- Si: the Si(001) surface with 1 C, 2 Si and 2 H added, structure 22f138: DFT-r2SCAN relative energy (starting structure = 0) -0.24 eV
- La2SnSb3 [P-4m2]: r2SCAN+rVV10 net magnetic moment μ 0.00 Bohr magnetons per atom
- SiC: 4H-SiC with 3 Si added and 2 C removed, structure 8c64a4: DFT-r2SCAN relative energy (starting structure = 0) -2.49 eV
- AcPt2Si2(001) [I4/mmm]: DFT-r2SCAN E_vac − E_F 1.80 eV
- PbTi2O6(110) [P4_2/mnm]: HSE06, with the vacuum from r2SCAN+rVV10 ionisation potential at the HSE06 level 8.30 eV, hybrid-functional (HSE06) electron affinity at the most stable facet 5.75 eV
- Tl2Sn2S3 [C2/c]: the study of doping limits (r2SCAN+rVV10, against HSE06's band edges) n-type pinning energy below the CBM 0.03 eV, p-type doping limit above the VBM 0.60 eV
- Sb solute in Cu under −1.5 GPa at T = 250 °C: DFT-PBEsol (remark: positive pressure is hydrostatic tension) binding energy between a solute atom and a vacancy 0.483 eV, ΔV_rel(solute) 10.9 Å³
- K2BaPo2(0001) [P-3m1]: r2SCAN+rVV10 surface energy per unit area 0.19 J/m²
- B19 WIr [Pmma], (001) surface: DFT-r2SCAN E_vac − E_F 5.11 eV
- SrCaSiSe2S2 [Pnma]: an estimate of Eu²⁺'s light (r2SCAN+U ΔSCF and a learned potential's force constants, scaled to measurement) estimated photon energy of the 5d–4f luminescence of divalent europium 2.33 eV
- Th2COSe(11-20) [P3m1]: HSE06, with the vacuum from r2SCAN+rVV10 ionisation potential at the HSE06 level 3.72 eV, EA (HSE06) 1.82 eV
- Ti4NbGe3 [P-31m]: DFT-r2SCAN net magnetic moment μ 0.00 Bohr magnetons per atom
- HfZrAl4 [P6_3mc], hydrogen in an interstitial position (H_i): DFT-r2SCAN E_b of one added H atom -0.41 eV, volume change on inserting one H atom 2.5 Å³, total magnetic moment of the cell with one extra H atom relative to the pristine cell 0.00 μ_B
- Lu3ZrPd4 [P4/nmm]: a learned potential, which relaxed it where DFT didn't volume after relaxation with a machine-learning potential only 19.32 Å3/atom, ML-potential formation energy at its own relaxed geometry -0.867 eV per atom, ML-predicted energy above hull at the ML-relaxed geometry 35 meV/atom
- NaBaI3 [R-3]: DFT-HSE06 computed minimum direct energy gap 4.97 eV
- LaNi4Zn [F-43m]: DFT-r2SCAN enthalpy of formation -0.23 eV per atom
- CeRh2Si2 [I4/mmm]: DFT-PBE net magnetic moment μ 0.12 Bohr magnetons per atom
- Os(0001) with a lattice strain of +1.8% (280 °C, 10000 Pa): RPBE lowest exchange energy E_ex with the second layer 0.00 eV, energy barrier for O + H 1.67 eV, activation barrier for OH + H 0.85 eV
- MgZrN2 [P3m1]: DFT-r2SCAN ρ 4.69 g cm⁻³, energy of cohesion 5.76 eV per atom
- PbMnSbO6 [P312]: r2SCAN+U (remark: the magnetic order is undecided) largest local moment 2.58 μ_B, magnetic polarization J 0.26 T, unsigned degree of spin polarisation at E_F 4 %, ferromagnetic stabilization energy relative to the lowest competing magnetic order 1 meV per magnetic atom
- melilite-type Ca2ZnGe2O7, ion: Mn2+: a hybrid's calculation of manganese's light (HSE06 ΔSCF on r2SCAN+U's structure, scaled to measurement) E_em(Mn²⁺) 2.38 eV
- Si2P2S [P4_2/mnm]: DFT-r2SCAN enthalpy of formation -0.29 eV per atom
- TbBS3(112) [Pna2_1]: DFT-r2SCAN surface energy per unit area 0.56 J/m²
- inverse perovskite Ba3PbO [Pm-3m]: r2SCAN+rVV10 computed electronic band gap 0.00 eV
- BaNiGa2(021) [Cmcm], no spin: DFT-r2SCAN surface energy per unit area 0.89 J/m²
- MgMo6S8 [R-3], (10-11) surface: DFT-r2SCAN surface energy per unit area 0.40 J/m²
- doped Ga4As3P layer (d = 0.64 µm, N = 1·10¹⁵ cm⁻³): diode avalanche simulation with ionisation coefficients from HSE06-matched PBE bands and PBE phonons reverse breakdown voltage 25.5 V
- indium oxychloride [Pmmn]: r2SCAN with spin-orbit coupling r²SCAN spin-splitting energy ΔE at the VBM 0.000 meV, valence-band-edge Rashba constant calculated with r²SCAN 0.00 eV Å, conduction-band-edge spin splitting calculated with r²SCAN 0.000 meV, α_R (CBM, r2SCAN) 0.00 eV Å, valley splitting energy at the top of the valence band with the r2SCAN meta-GGA 0.000 meV
- RbKZrO3 [C2/m]: a learned potential, harmonic, on a structure that the potential relaxed and DFT didn't wavenumber of the lowest-lying q = 0 optical phonon computed with an ML potential (negative for an unstable mode) 54 cm⁻¹, highest Γ-point phonon frequency without LO-TO splitting (machine-learning potential) 603 cm⁻¹, minimum phonon frequency over cell-doubling q-points with a machine-learned interatomic potential (negative values denote imaginary frequencies) 41 cm⁻¹, frequency of the most unstable phonon mode with a machine-learned interatomic potential (negative, or 0 if all modes are stable) 0 cm⁻¹, phonon ω_max (MLIP) 612 cm⁻¹, average phonon frequency from a machine-learning interatomic potential 275 cm⁻¹
- SnSe grown in a hydrogen ambient (10^−4 bar, 700 °C, anion share 1) with K at a doping level of 10^18.1 cm⁻³ and given a post-growth anneal at 350 °C: VASP (PBEsol with hybrid band edges) log10 of the p-type carrier density in 1/cm³ 19.76, common logarithm of the compensating charge per cubic centimetre 15.94
- FeNiP [P-62m], (11-21) surface: RPBE H adsorption energy (RPBE) -0.44 eV
- 1-nm TiN containing (Al, S) co-doped Σ5(210) grain boundaries: DFT-PBE Cu solution energy 0.955 eV, Cu migration barrier 0.895 eV, grain boundary formation energy -0.677 J/m²